compound, space group, case, theory, remark, result, experimental value
Si₂(CN₂)N₂, "Cmc2₁, #36", -, DFT (r2SCAN), -, E_f -0.8 eV/atom, -
(120)-oriented MgCd₃Si₄As₈ surface, "P1, #1", -, DFT (r2SCAN), -, surface energy per unit area 0.6 J m⁻², -
SmScO3, Pnma, -, DD-r2SCANH, 4f levels left out, theoretical bandgap 7.1 eV, "SmScO3 (Pnma): band gap = 5.55 eV (film, ellipsometry)"
MnCrSe2, C2/m, (100) surface, DFT (r2SCAN), -, surface energy per unit area 0.4 J m⁻², -